We ran DFT-PBE on L12 GaFe3 (Pm-3m) (ε_[001] = -2.4%, uniaxial) (remark: without LO-TO splitting) and found that its highest zone-center phonon frequency is 293 cm⁻¹.

We ran PBE+D3(BJ) on In2Ga2SSe3 (P3m1) (remark: without LO-TO splitting) and found that its highest zone-center phonon frequency is 303 cm⁻¹.

We ran PET-OMat-S (machine-learned potential) on tetragonal Al3In3LuMg (P-4m2) (remark: without LO-TO splitting) and found that its highest zone-center phonon frequency is 226 cm⁻¹.

When unstrained AlP (zincblende, F-43m) is measured, the zone-centre TO phonon is 54.62 meV (300 K). When zinc-blende aluminum monophosphide (F-43m) (+0.8% (110) biaxial strain) is calculated with DFT-PBE (remark: without LO-TO splitting), the highest zone-center phonon frequency is 422 cm⁻¹.

When trigonal SnGe3 (P3m1) (sheared by +1.5% between the [1-100] and [11-20] axes) is calculated with GFN1-xTB (tight binding) (remark: without LO-TO splitting), the highest zone-center phonon frequency is 240 cm⁻¹.

When tetragonal B2PN (P-4m2) is calculated with DFT-r2SCAN (remark: without LO-TO splitting), the highest zone-center phonon frequency is 921 cm⁻¹.

When tetragonal Pb2SeTe (P-4m2) is calculated with MACE-MPA-0 (machine-learned potential) (remark: without LO-TO splitting), the highest zone-center phonon frequency is 117 cm⁻¹.

We ran SevenNet-0+D3(BJ) (machine-learned potential) on SnGeHf2O8 (Cmm2) (remark: without LO-TO splitting) and found that its highest zone-center phonon frequency is 783 cm⁻¹.

When W3MoO12 (P4) is calculated with PET-MAD-S 1.6 (machine-learned potential) (remark: without LO-TO splitting), the highest zone-center phonon frequency is 1026 cm⁻¹.

In the lab, AlN (F-43m) shows a highest zone-centre phonon of 646 cm⁻¹ (film, infrared spectroscopic ellipsometry). When w-aluminium nitride is calculated with DFT-PBE (remark: without LO-TO splitting), the highest zone-center phonon frequency is 710 cm⁻¹.

We ran DFT-r2SCAN on Cd3Hg2S3Se2 (R3m) (-1.5% biaxial strain in the (0001) plane, other dimensions held) (remark: without LO-TO splitting) and found that its highest zone-center phonon frequency is 296 cm⁻¹.

When tetragonal AlSc3N4 (I4/mmm) ((001) in-plane biaxial strain of +1%, no out-of-plane cell relaxation) is calculated with DFT-r2SCAN (remark: without LO-TO splitting), the highest zone-center phonon frequency is 613 cm⁻¹.

We ran Stillinger-Weber (force field) on trigonal Hg2SeTe (P3m1) (ε_[11-20] = +3%, uniaxial) (remark: without LO-TO splitting) and found that its highest zone-center phonon frequency is 205 cm⁻¹.

When orthorhombic Al2GaN2As (Imm2) is calculated with DFT-PBE (remark: without LO-TO splitting), the highest zone-center phonon frequency is 639 cm⁻¹.

We ran MACE-MPA-0 (machine-learned potential) on cubic KSb2 (Fd-3m) (remark: without LO-TO splitting) and found that its highest zone-center phonon frequency is 110 cm⁻¹.

We ran DFT (LDA) on tetragonal Al2GaInN4 (I-4) (ε_[100] = -1.2%, uniaxial) (remark: without LO-TO splitting) and found that its highest zone-center phonon frequency is 724 cm⁻¹.